At the DFT (LDA) level, the Sb(Te) defect (next to 4 Hg) in Hg4Zn2Se3Te3 (Pm) (1 in every 6 substituted) (remark: doubtful) shows a net μ_spin per cell of 0.451 μ_B and a largest local spin magnetic moment μ_spin of 0.066 μ_B. At the DFT-r2SCAN level, the Se(Br) defect in KHBr2 (I4/mcm) (1 in every 16 substituted) shows a net μ_spin per cell of 1 μ_B. According to DFT-r2SCAN, Ba3CaZn2N2Sb2 (Pm) has a CBM effective mass of 0.79 m0. According to optB88-vdW, c-Hf3N4 has a calculated largest eigenvalue gap in the neighborhood of the Fermi level of 1.060 eV and a calculated energy separation between the highest filled and lowest empty states of 1.060 eV. When it is measured, the band gap is 1.8 eV (at an unstated temperature, by x-ray absorption and emission). At the DFT-r2SCAN level, the neutral v(In) defect (site 3 of 3) in Ca-Rh-In compound Ca2RhIn8 (P4/mmm) (vs. pure elements, 33 atoms/cell) (remark: doubtful) shows a defect formation enthalpy ΔH_f of 1.09 eV. At the DFT-HSE06 level, ordered GeS0.25Se0.75 (Cmc21) shows a CBM effective mass of 0.24 m0. According to DFT-HSE06, the Au-In-Sn compound Au6InSn3 (Cmc21) has a density of states within about 0.4 eV of the Fermi energy of 0.311 states/eV per atom. According to DFT-r2SCAN, a neutral Mo-on-Ir antisite (site 2 of 2) in VMoIr6 (P-6m2) (24-atom cell, from the pure elements) has a defect formation enthalpy ΔH_f of 0.50 eV.